## sodium calcium antimonide NaCaSb (F-43m, #216)
HSE06 results
calculated smallest valence-to-conduction band gap at the same k-point: 2.470 eV

## lithium lanthanum telluride LiLaTe2 (R-3m, #166)
PBEsol results
CBM effective mass: 0.39 m0

## CdSiTeO6 (P312, #149)
BEEF-vdW results
remark: doubtful
harmonic average of the effective mass of holes over crystal directions: 5.173 m0

## sodium gallate (R-3m, #166), ε_biax = +2% in the (0001) plane
PBEsol results
min. optical phonon freq. at Γ (imag. as negative): 163.6 1/cm
average electronic part of the relative permittivity: 3.655
isotropically averaged refractive index n(λ → ∞): 1.912
birefringence Δn (n_e − n_o): -0.217

## Ba4SiGeTe4Se4 (Pm, #6)
r²SCAN results
min. optical phonon freq. at Γ (imag. as negative): -40.52 1/cm
average electronic part of the relative permittivity: 6.090
isotropically averaged refractive index n(λ → ∞): 2.468

## MnNiIrPt intermetallic (Pmmm, #47), in the unit cell of VNiIrPt
PBEsol+SOC results
net magnetization: 0.88 μ_B/atom

## HfNbCr4 intermetallic (F-43m, #216)
r²SCAN results
formation energy per atom: 0.10 eV atom⁻¹

## CoPtNi2 intermetallic (P4/mmm, #123)
HSE06 results
remark: doubtful: it relaxed to a cell whose proportions differ from the given one's by over 8%
mean atomic volume: 12.8 A^3/atom

## barium vanadium oxide Ba2VO4 (I4/mmm, #139)
PET-OMat-S (machine-learned potential) results
Voigt–Reuss–Hill shear modulus: 45.96 GPa
Hill Young's modulus E_H: 117.6 GPa
stiffness matrix element C11: 159.9 GPa
stiffness matrix element C12: 57.46 GPa
stiffness matrix element C13: 55.13 GPa
stiffness matrix element C33: 146.8 GPa

## calcium cadmium germanide CaCdGe (P4/nmm, #129)
SCAN results
DOS within ~0.2 eV of E_F: 0.185 states/eV per atom

## Sc3Al intermetallic (Pm-3m, #221)
r²SCAN results
average distance an electron travels between collisions at 300 K: 2.792 nm

## Sc4S7O (Cm, #8)
PBEsol results
harmonic average of the effective mass of holes over crystal directions: 0.753 m0
Voigt–Reuss–Hill shear modulus: 36.00 GPa
Hill Young's modulus E_H: 94.92 GPa
ω_max(Γ) of the simulation cell: 664.2 1/cm
mixing energy relative to ScO2 and ScS2 in the C2/m structure: 79.76 meV atom⁻¹
ν_VRH: 0.318

## carbon disulfide (R-3c, #167)
HSE06+D3(BJ) results
remark: without LO-TO splitting
highest-frequency Γ mode without LO–TO splitting: 1595 1/cm
experimental value: CS2 (Cmce): highest zone-centre phonon = 1530 cm⁻¹ (ATR infrared)

## zirconium hafnium aluminum carbide ZrHf3Al2C2 (P3m1, #156)
r²SCAN results
phonon-induced electrical resistivity parallel to the basal plane at 300 K: 12.96 μΩ cm
phonon contribution to the c-axis resistivity at 300 K: 55.24 μΩ cm
λ_e-ph: 0.251
average distance an electron travels between collisions at 300 K: 10.50 nm

## Ba2CN2F2 (P-3m1), on the lattice of Sr2CN2F2
LDA results
calculated bandgap energy: 3.65 eV

## LiZrIrPb intermetallic (F-43m, #216)
PBEsol on HSE06 bands + SOC results
300 K hole mobility μ_p, avg. over crystal directions: 99.19 cm2/V·s